Computed values

Calculations on Mg3Zn3Se5Te (P3m1) with PBEsol yield an orientationally averaged effective hole mass (harmonic average) of 0.420 m_e, a Voigt–Reuss–Hill shear modulus of 18.97 GPa, a Young's modulus E in the Hill approximation of 50.72 GPa, an elastic stiffness constant C11 of 82.02 GPa and an elastic stiffness constant C12 of 37.09 GPa.
Calculations on carbon disulfide (CS2) (Cmce) (under 3 GPa) with rev-vdW-DF2 yield a wavenumber of the lowest-lying optical phonon at the Brillouin zone centre (negative if imaginary) of 68.63 1/cm.
Calculations on half-Heusler PbPtHf with rSCAN yield an electron band mass of 0.71 m_e.
Calculations on Ga3CuP2Te2 (P-4m2) with SG4 yield a wavenumber of the lowest-lying optical phonon at the Brillouin zone centre (negative if imaginary) of 46.72 1/cm.
Calculations on YRuIrGa2 intermetallic (I-4m2) with SOGGA yield a ΔEf of -0.53 eV atom⁻¹.
Calculations on α-NiS (P63/mmc) with PBEsol (remark: doubtful) yield a Fermi-surface average of vF of 3.532 10⁵ m/s.
With LDA, we obtain for CuAu-type IrNb (-1% strain applied along the [100] axis) an atomic volume of 15.3 A^3/atom. In the lab, unstrained IrNb (P4/mmm) shows a volume of 15.68 Å³/atom (diffraction).
With PBEsol, we obtain for the hafnium zirconium carbide HfZr3C4 (Pm-3m) (at the lattice parameters of HfNb3C4) an intrinsic resistivity at 300 K of 9.5 uOhm cm.
Calculations on Ca6MgCd3Al2 intermetallic (I4mm) with PET-MAD-S 1.6 (machine-learned potential) yield a shear sound speed (polycrystalline) of 2.388 km/s and a Debye temperature from elastic constants of 261.6 K.
With rVV10, we obtain for H2HgNCl (Pmma) (-0.5% strain applied along the [010] axis) a strain energy per atom of 0.024 meV atom⁻¹ and an axial stress under uniaxial loading (tensile positive) of -0.099 GPa.
Calculations on Mg2Sr2SeS3 (Pmm2) with r2SCAN yield an orientationally averaged effective hole mass (harmonic average) of 0.606 m_e and a max. Γ phonon freq. (computed cell) of 378.1 1/cm.
With PBEsol, we obtain for SrCaRh2Sn2 intermetallic (Imma) an isotropic aggregate VP of 3.778 km/s, a shear sound speed (polycrystalline) of 2.102 km/s and a Debye temperature from elastic constants of 242.1 K.
Calculations on the yttrium gold boride YAu3B2 (P6/mmm) (at the lattice parameters of YIr3B2) with PBEsol yield a mean density of states in a window of roughly ±0.2 eV centred on EF of 0.473 states/eV per atom, an orientationally averaged unscreened plasma frequency of 5.829 eV, an in-plane Drude plasma frequency of 5.341 eV, an intraband plasma frequency ωp (E ∥ c) of 6.700 eV, a (ρλ)_avg over directions of 9.422 10⁻¹⁶ Ω m² and a product of resistivity and electron mean free path in the ab plane of 11.09 10⁻¹⁶ Ω m².
Calculations on In4SbBi3 (P-43m) with optB88-vdW yield a wavenumber of the lowest-lying optical phonon at the Brillouin zone centre (negative if imaginary) of 17.04 1/cm.
Calculations on AlCaPO (P63mc) with PBEsol yield an electron band mass of 0.34 m_e.
Calculations on RhSn intermetallic (P63/mmc) with LDA+SOC yield a mean density of states in a window of roughly ±0.2 eV centred on EF of 0.378 states/eV per atom and a Fermi-surface average of vF of 7.513 10⁵ m/s.
Calculations on AuAgBr3Cl (Cc) with rVV10 yield an atomic volume of 27.3 A^3/atom.
Calculations on BaYPd2Al4 intermetallic (Amm2) with BEEF-vdW yield a mean density of states in a window of roughly ±0.2 eV centred on EF of 0.576 states/eV per atom.
With r2SCAN, we obtain for Ca4Fe intermetallic (Pm-3m) a wavenumber of the lowest-lying optical phonon at the Brillouin zone centre (negative if imaginary) of 54.08 1/cm.
Calculations on L12 GaFe3 (under biaxial strain of +1% in the (001) plane) with HSE06 yield a mean density of states in a window of roughly ±0.2 eV centred on EF of 0.471 states/eV per atom, a spin polarization P close to the Fermi level of -46.17 %, a highest spin moment of any atom of 3.036 Bohr magnetons, a strain energy per atom of -5.909 meV atom⁻¹ and a mean in-plane stress σ∥ (positive = tensile) of -4.460 GPa. In the lab, unstrained GaFe3 (Fm-3m) shows an ordered moment of 1.5 μB (for Fe, 298 K, site A).
Calculations on VSrAsO6 (P312) with PET-OMat-S (machine-learned potential) (remark: without LO-TO splitting) yield a highest Γ-point phonon frequency of 705 1/cm.
Calculations on ZnCuAgSiSe4 (I-4) with PBEsol yield a ΔEf of -0.34 eV atom⁻¹.
Calculations on the barium gold arsenide Ba2AuAs (R-3m) with SCAN+rVV10 yield an electron band mass of 0.27 m_e.
Calculations on platinum(II) sulfide (PtS) (P42/mmc) with r2SCAN yield an atomic volume of 18.7 A^3/atom. When it is measured, the volume is 18.36 Å³/atom (diffraction).
Calculations on SnCSi3 (Cm) with HSE06 yield a mean density of states in a window of roughly ±0.4 eV centred on EF of 0.085 states/eV per atom.
With r2SCAN, we obtain for NbIrCuAl intermetallic (F-43m) an atomic volume of 14.6 A^3/atom.
Calculations on the niobium gold boride NbAuB (P-62m) with PBEsol yield a bulk elastic modulus of 241 GPa.
With HSE06, we obtain for AlGaHgS3Se (P1) (under biaxial strain of -2% in the (010) plane) a theoretical energy gap of 2.53 eV.
With r2SCAN, we obtain for GaNaFr2Cl5F (I4mm) (+1.8% shear, axes [110] and [001]) a static dielectric constant κ of 9.2.
With PET-OMAD-S (machine-learned potential), we obtain for Sc2MoAl2Ga intermetallic (C2/m) an atomic volume of 17.5 A^3/atom.
With PBEsol, we obtain for nickel orthosilicate spinel (under biaxial strain of +1.6% in the (110) plane) a wavenumber of the lowest-lying optical phonon at the Brillouin zone centre (negative if imaginary) of 153.0 1/cm.
Calculations on PdCd (Pnma) with PBEsol (remark: without LO-TO splitting) yield a highest Γ-point phonon frequency of 190 1/cm.